Computed values

| formula | space group | functional | result | observed |
|---|---|---|---|---|
| Hf<sub>5</sub>S | C2/m | MACE-MPA-0 (machine-learned potential) | lowest optical phonon at the zone centre (negative if imaginary) -51.04 cm⁻¹ | - |
| Si | P43212 | Tersoff (force field) | volume 19.1 Å³ per atom | Si (Fd-3m): volume = 20.02 Å³/atom (298 K, diffraction) |